DFT results

According to HSE06+D3, HgF (mercurous fluoride) (I4/mmm, No. 139) (under 4 GPa pressure) has a lattice parameter a of 3.542 angstrom, a unit-cell parameter c of 11.03 angstrom, a crystallographic density Dx of 10.54 g/cm^3 and a (V − V0)/V0 of -9.831 %. In experiments on HgF (I4/mmm) at ambient pressure, the density is 8.73 g/cm³ (288 K). In experiments on HgF (I4/mmm) at ambient pressure, a = 3.66, c = 10.9 Å (diffraction).